Experimentally, HfO2 (monoclinic, P21/c) has a smallest direct gap of 5.61 eV (powder, 300 K, diffuse reflectance). When c-HfO₂ is calculated with GW (G0W0@LDA), the theoretical minimum direct band gap is 5.618 eV.
We ran HSE06 on a two-dimensional (2D) nanosheet of SnZrP₂Cl₂ and found that its theoretical minimum direct band gap is 1.427 eV.
When cubic GeHfO₃ (Pm-3m) is calculated with LDA+SOC, the theoretical minimum direct band gap is 1.670 eV.
When tetragonal NbRhO₄ (I4₁md) is calculated with HSE06@PBE, the theoretical minimum direct band gap is 2.570 eV.
We ran HSE06@PBE on tetragonal ordered Ge₀.₁₂₅Si₀.₈₇₅ (P-4m2) and found that its theoretical minimum direct band gap is 1.240 eV.
We ran PBEsol on tetragonal Y₂MgO₄ (I4/mmm) (at 2 GPa) and found that its theoretical minimum direct band gap is 3.099 eV.
When cubic ordered GaAs₀.₂₅P₀.₇₅ (P-43m) is calculated with PBE0@PBE, the theoretical minimum direct band gap is 2.579 eV.
In the lab, Sb2S1.5Se1.5 (alloy, Pnma) shows a band gap of 1.33 eV (nanostructure, optical absorption). When orthorhombic ordered Sb₂S₁.₅Se₁.₅ (Pmc2₁) (under uniaxial strain of +3.6% in the [001] direction) is calculated with HSE06@PBE (remark: doubtful: the step to a band edge, which was taken from another method's bands, may not hold here), the theoretical minimum direct band gap is 1.401 eV.